First-principles data

formula	space group	case	method	remark	result	lab value
arsenic(III) oxide	#114	-	HSE	-	computed band gap 4.30 eV	As2O3 (phase not stated): band gap = 4.0 eV
Ba2AuAs	#225	-	r²SCAN	without LO-TO splitting	top optical phonon 102 cm⁻¹	-
Mn4BC	#97	-	GGA-PBEsol	-	density of states within about 0.2 eV of the Fermi level 1.135 states/eV per atom; shear modulus (Hill average) 114.7 GPa; Young's modulus (Hill average) 310.3 GPa; elastic constant C11 583.5 GPa; elastic constant C12 225.6 GPa; elastic constant C13 318.6 GPa	-
MnGaP2O8	#5	using the AlGaP2O8 cell parameters	GGA-PBEsol	-	largest spin moment on one atom 3.231 μB	-
ScZrGa	#129	-	r²SCAN	-	density 5.532 g/cm³; mean distance to the nearest neighbour 2.917 Å; lattice constant a 3.150 Å; lattice constant c 12.46 Å; mean distance from the Ga site to its 12 nearest neighbours 3.001 Å	-
Pd3AlGa2O6	#12	-	optB88-vdW	-	density of states within about 0.4 eV of the Fermi level 0.182 states/eV per atom; energy of mixing from PdGaO2 and PdAlO2 in the R-3m structure 4.467 meV/atom	-
Mg2GaSi	#5	-	AM05	-	density of states within about 0.4 eV of the Fermi level 0.235 states/eV per atom	-
ordered Sr0.5Ca0.5I2	#10	biaxial ε_∥ = +1%, (100) plane	rVV10	-	volume 42.9 Å³ per atom	-
CuSnCl6	R-3	-	rev-vdW-DF2+SOC	-	computed band gap 0.00 eV	-
zirconium germanate	#20	using the TiGeO4 cell parameters	GGA-PBEsol	-	mean distance to the nearest neighbour 1.778 Å; mean distance from the Zr site to its 4 nearest neighbours 1.948 Å	-
Cd2SrBr6	P-62m	-	PBE0	-	computed band gap 2.81 eV	-
Mg6ZnO7	#166	at 4 GPa	GGA-PBEsol	without LO-TO splitting	top optical phonon 699 cm⁻¹	-
RbK2NaBr4	#10	(001) in-plane biaxial strain of +3%, no out-of-plane cell relaxation	rev-vdW-DF2	-	energy relative to the unstrained cell 6.578 meV/atom; mean in-plane stress, positive in tension 0.923 GPa	-
ZrSnS4	I-4	-	evGW0@PBEsol	-	computed band gap 2.97 eV	-
Li2MgBr2Cl2	#65	-	BLYP	-	mean electronic relative permittivity 3.062; long-wavelength refractive index (mean over directions) 1.750	-
Ti3ReAu2	#123	-	HISS	-	net moment 0.15 μB per atom	-
Zr4CO	#10	-	HSEsol	-	volume 16.2 Å³ per atom	-
NbTaC	#11	-	WC	-	density of states within about 0.2 eV of the Fermi level 0.308 states/eV per atom	-
InHCl	I4/mmm	at 6 GPa	r²SCAN	doubtful: two programs disagree under PBEsol	volume 18.8 Å³ per atom	-
RbNaAl2Si2	#99	-	DFT-LDA	doubtful: it includes the strain energy of another functional's geometry	energy of formation -0.09 eV per atom	-
TiVGe	#129	sheared by +2.4% between the [001] and [110] axes	r²SCAN	-	mean distance to the nearest neighbour 2.561 Å; shortest distance from V to its first shell of neighbours 2.515 Å; longest distance from V to its first shell of neighbours 2.590 Å	-
Na2SnCl6	P-31m	-	r²SCAN	-	static permittivity 6.4	-
NbW	Fd-3m	-3% uniaxial strain along [001]	PET-OMat-S (machine-learned potential)	-	volume 16.9 Å³ per atom	-
MnFe2Pt	#139	-	OFR2	not the ground state	density of states within about 0.2 eV of the Fermi level 0.740 states/eV per atom; mean Fermi velocity 3.893 10⁵ m/s; spin polarisation near the Fermi level -21.93 %; largest spin moment on one atom 3.298 μB	-
TaHfCN	#160	-	r²SCAN	doubtful	resistivity at 300 K 24.2 μΩ cm	-
magnesium peroxide	#205	-	r²SCAN+D3(BJ)-ATM	-	mean electronic relative permittivity 2.850; long-wavelength refractive index (mean over directions) 1.688; birefringence (extraordinary less ordinary index) 0.000	-
TmBi2O4Br	P4/mmm	-0.75% biaxial strain in the (001) plane	r²SCAN	-	net moment 0.25 μB per atom	-
Ca2CoO3	P-3m1	-	r²SCAN+rVV10	-	volume 11.9 Å³ per atom	Ca2CoO3 (Cm): volume = 19.71 Å³/atom (diffraction)
TlCdRhCl6	#149	biaxial ε_∥ = -0.5%, (10-10) plane	optB88-vdW	-	energy relative to the unstrained cell 0.200 meV/atom; mean in-plane stress, positive in tension -0.138 GPa	-
Ti4PtAg	#123	-	GGA-PBEsol	-	lowest optical phonon at the zone centre (negative if imaginary) 85.38 cm⁻¹	-
In3GaSb2As2	#156	-	vdW-DF	-	computed band gap 0.00 eV	-
Zr4V3CrGe4	#12	-	r²SCAN	-	shortest distance from Ge to its first shell of neighbours 2.593 Å; longest distance from Ge to its first shell of neighbours 2.860 Å	-